{"compound": "LaCoPtSi2", "space_group": "#119", "system": "at the lattice parameters of LaCoCuSi2", "method": "PBE", "computed band gap [eV]": 0.00}
{"compound": "Cs2CuF6", "space_group": "#225", "system": "(001) in-plane biaxial strain of -4.5%", "method": "PBEsol", "remark": "doubtful", "strain energy [meV atom⁻¹]": 3.585}
{"compound": "SnSi3C2Ge2", "space_group": "#8", "method": "PBE", "D(E) averaged from about 0.2 eV below to about 0.2 eV above E_F [states/eV per atom]": 0.252}
{"compound": "Ta2Se3S", "system": "sheet", "method": "PBE", "mean nearest-neighbour distance [Å]": 2.538, "geometric thickness (center to center of the outermost atoms) [Å]": 3.414, "unit-cell parameter a [Å]": 3.438, "b lattice parameter [Å]": 5.968, "mean distance d_avg of the 6 nearest atoms from the Ta site [Å]": 2.582}
{"compound": "Nb2TiTaO8", "space_group": "#8", "method": "LDA", "D(E) averaged from about 0.4 eV below to about 0.4 eV above E_F [states/eV per atom]": 0.234}
{"compound": "elemental sulfur", "space_group": "#152", "method": "PBE", "computed band gap [eV]": 2.56, "measured": "S (Fddd): band gap 2.6 eV (300 K)"}
{"compound": "ordered Hf0.75Ti0.25Se2", "system": "nanosheet, uniaxial strain ε_yy = +1%, y in-plane and ⊥ shortest lattice vector", "method": "PBEsol", "conduction band minimum below the vacuum level [eV]": 5.31}
{"compound": "CuZr", "space_group": "#221", "method": "r²SCAN", "remark": "doubtful: it includes the strain energy of another functional's geometry", "heat of formation [eV atom⁻¹]": -0.09}
{"compound": "V2WMoS8", "space_group": "Pmm2", "system": "+1.6% biaxial strain in the (010) plane", "method": "LDA", "D(E) averaged from about 0.4 eV below to about 0.4 eV above E_F [states/eV per atom]": 0.457}
{"compound": "SrZn2Sb2", "space_group": "P-3m1", "method": "r²SCAN", "average volume per atom [Å^3/atom]": 27.3, "measured": "volume 27.06 Å³/atom (diffraction)"}
{"compound": "TaVN2", "space_group": "#187", "system": "at the lattice parameters of TaNbN2", "method": "PBEsol", "mean nearest-neighbour distance [Å]": 2.196, "mean distance d_avg of the 6 nearest atoms from the V site [Å]": 2.175}
{"compound": "AgH2N", "space_group": "#138", "method": "PBE+D3(BJ)", "heat of formation [eV atom⁻¹]": 0.20}
{"compound": "LiAg2P", "space_group": "#225", "method": "LDA", "D(E) averaged from about 0.2 eV below to about 0.2 eV above E_F [states/eV per atom]": 0.122}
{"compound": "CuAu-ordered AISe", "space_group": "#115", "system": "(110) in-plane biaxial strain of -1.5%", "method": "MACE-MPA-0+D3(BJ) (machine-learned potential)", "strain energy [meV atom⁻¹]": 0.851, "average in-plane normal stress (+ tensile, − compressive) [GPa]": -0.336}
{"compound": "GaAl5As6", "space_group": "#25", "method": "PBEsol", "computed direct band gap [eV]": 1.317}
{"compound": "ScCrInC", "space_group": "#187", "method": "PBEsol", "heat of formation [eV atom⁻¹]": -0.31}
{"compound": "LuPdGe", "space_group": "#186", "method": "PET-MAD-S 1.6 (machine-learned potential)", "heat of formation [eV atom⁻¹]": -0.96}
{"compound": "Ga2AlN3", "space_group": "#156", "system": "(0001) in-plane biaxial strain of +4.5%", "method": "PBEsol", "out-of-plane strain ε_⊥ for the (0001) orientation [%]": -1.750}
{"compound": "PdNb2S6", "space_group": "#12", "method": "LDA", "average volume per atom [Å^3/atom]": 18.1}
{"compound": "ZrReS4", "space_group": "#187", "method": "LDA", "computed band gap [eV]": 0.00}
{"compound": "InGa6AlN8", "space_group": "#6", "system": "(010) in-plane biaxial strain of -1%", "method": "PBEsol", "computed band gap [eV]": 1.61}
{"compound": "Pb2NbTiO6", "space_group": "#123", "method": "PBE", "magnetic moment [μ_B/atom]": 0.01}
{"compound": "ordered Al0.5Ga0.5As", "space_group": "#26", "method": "SevenNet-l3i5 (machine-learned potential)", "average volume per atom [Å^3/atom]": 23.8}
{"compound": "AgCuAl", "space_group": "#44", "system": "uniaxial [001] strain of +3%, laterally clamped", "method": "PBE", "mean nearest-neighbour distance [Å]": 2.642, "minimum distance from Cu to its nearest neighbors [Å]": 2.575, "maximum first-shell Cu–neighbour separation r_max [Å]": 3.298}
{"compound": "ZrV4N5", "space_group": "#71", "method": "r²SCAN", "average volume per atom [Å^3/atom]": 9.4}
{"compound": "Mg3H4O5", "space_group": "#164", "system": "uniaxially strained by +2.4% along [1-100]", "method": "PBE0", "computed band gap [eV]": 6.39}
{"compound": "InSbTe3", "system": "nanosheet, in-plane ε_xx = ε_yy = +3.2%", "method": "MS2", "strain energy [meV atom⁻¹]": 13.36, "average in-plane stress (tensile positive) [N/m]": 2.179}
{"compound": "lanthanum orthotantalate", "space_group": "#119", "method": "RPBE", "remark": "doubtful: it includes the strain energy of another functional's geometry", "heat of formation [eV atom⁻¹]": -3.01}
{"compound": "GeSSe", "system": "nanosheet", "method": "LDA", "workfunction [eV]": 5.75}
{"compound": "SrAl2ZrO6", "space_group": "#123", "method": "rigid-ion Morse (force field)", "average volume per atom [Å^3/atom]": 10.2}
{"compound": "ordered Sn0.25Si0.75", "space_group": "#115", "system": "uniaxially strained by +2.25% along [110]", "method": "r²SCAN", "average volume per atom [Å^3/atom]": 23.7}
{"compound": "MoSb", "space_group": "#187", "method": "PBEsol", "lowest zone-centre optic mode frequency (negative when imaginary) [cm-1]": 237.2}